{"formula": "Hf3Ni4As4", "sg": "Pm, monoclinic", "xc": "r2SCAN+rVV10", "E_form [eV atom⁻¹]": -0.80}
{"formula": "pyrochlore Ca2Ru2O7", "xc": "DFT-r2SCAN", "E_form [eV atom⁻¹]": -1.97}
{"formula": "BaAs2Se4", "sg": "P2_1/c, monoclinic", "xc": "r2SCAN+rVV10", "E_form [eV atom⁻¹]": -0.82}
{"formula": "ScCo2GeC", "sg": "Cmcm, orthorhombic", "xc": "DFT-r2SCAN", "E_form [eV atom⁻¹]": -0.39}
{"formula": "ThGa2", "sg": "I4_1/amd, tetragonal", "xc": "DFT-r2SCAN", "E_form [eV atom⁻¹]": -0.74, "measured": "formation enthalpy = -165.3 kJ/mol (298.15 K, high-temperature gallium solution calorimetry)"}
{"formula": "BiInO3", "sg": "Pna21", "xc": "DFT-r2SCAN", "E_form [eV atom⁻¹]": -1.54}
{"formula": "Ag16CdGa8Al7Te32", "sg": "I-4, tetragonal", "xc": "r2SCAN+rVV10", "E_form [eV atom⁻¹]": -0.33}
{"formula": "DyCu2Si2", "sg": "I4/mmm, tetragonal", "xc": "DFT-r2SCAN", "E_form [eV atom⁻¹]": -0.64}
{"formula": "ScNi3Ga2", "sg": "P6_3/mmc, hexagonal", "xc": "DFT-r2SCAN", "E_form [eV atom⁻¹]": -0.56}
{"formula": "ScAl3", "sg": "P6_3/mmc, hexagonal", "xc": "DFT-r2SCAN", "E_form [eV atom⁻¹]": -0.43, "measured": "ScAl3 (L12 ordered cubic, Pm-3m): formation enthalpy = -174 kJ/mol, or -0.451 eV/atom (300 K)"}
{"formula": "Nb5Pd2", "sg": "Fmmm, orthorhombic", "xc": "r2SCAN+rVV10", "E_form [eV atom⁻¹]": -0.20}
{"formula": "ScMn4P2", "sg": "P4_2/mnm, tetragonal", "xc": "DFT-r2SCAN", "E_form [eV atom⁻¹]": -0.70}
{"formula": "Sb3AsTe3", "sg": "R-3m, rhombohedral", "xc": "DFT-r2SCAN", "E_form [eV atom⁻¹]": -0.07}
{"formula": "Cd5ZnO6", "sg": "C2/m, monoclinic", "xc": "DFT-r2SCAN", "E_form [eV atom⁻¹]": -1.28}
{"formula": "BaGaAlSe4", "sg": "P4/nbm", "xc": "r2SCAN+rVV10", "E_form [eV atom⁻¹]": -1.39}
{"formula": "LiCo2Ni5", "sg": "P4/mmm", "xc": "DFT-r2SCAN", "E_form [eV atom⁻¹]": 0.03}
{"formula": "La3ScAl8", "sg": "R3m, rhombohedral", "xc": "DFT-r2SCAN", "E_form [eV atom⁻¹]": -0.50}
{"formula": "Mg16GaAl12", "sg": "I-43m, cubic", "xc": "DFT-r2SCAN", "E_form [eV atom⁻¹]": 0.00}
{"formula": "Cu3TaTe2Se2", "sg": "Cmm2", "xc": "HSE06+D3", "E_form [eV atom⁻¹]": -0.40}
{"formula": "Mg3Co3(AsO4)4", "sg": "P2_1/c, monoclinic", "xc": "r2SCAN+U", "E_form [eV atom⁻¹]": -1.84}
{"formula": "Ti2InC", "sg": "P63/mmc", "xc": "DFT-r2SCAN", "E_form [eV atom⁻¹]": -0.79}
{"formula": "NaVSi2O6 pyroxene", "xc": "r2SCAN+U", "E_form [eV atom⁻¹]": -2.88}
{"formula": "Ca2Al3Si", "sg": "R-3m, rhombohedral", "xc": "DFT-r2SCAN", "E_form [eV atom⁻¹]": -0.37}
{"formula": "LaBiOSe2", "sg": "P4/nmm, tetragonal", "xc": "optB86b-vdW", "E_form [eV atom⁻¹]": -1.81}
{"formula": "Ca3WO6", "sg": "R-3, rhombohedral", "xc": "r2SCAN+U", "E_form [eV atom⁻¹]": -3.06, "measured": "Ca3WO6 (P21/c): formation enthalpy = -2930.5 kJ/mol (298 K)"}
{"formula": "Cu2GaS3", "sg": "Cc, monoclinic", "xc": "DFT-r2SCAN", "E_form [eV atom⁻¹]": -0.59}
{"formula": "AlSi31C32", "sg": "P-43m, cubic", "case": "no spin", "xc": "DFT-r2SCAN", "E_form [eV atom⁻¹]": -0.27}
{"formula": "In2SiS", "sg": "I-42d, tetragonal", "xc": "DFT-HSE06", "E_form [eV atom⁻¹]": -0.22}
{"formula": "sulvanite-type Cu3TaS4", "sg": "P-43m", "xc": "r2SCAN+rVV10", "E_form [eV atom⁻¹]": -0.69}
{"formula": "GdNi2Ga", "sg": "Pnma, orthorhombic", "xc": "DFT-r2SCAN", "E_form [eV atom⁻¹]": -0.48}
{"formula": "Ti2Ni3Ir3", "sg": "Pmmm", "xc": "r2SCAN+rVV10", "E_form [eV atom⁻¹]": -0.62}
{"formula": "GdPtSn", "sg": "P-62m", "xc": "DFT-r2SCAN", "E_form [eV atom⁻¹]": -1.14}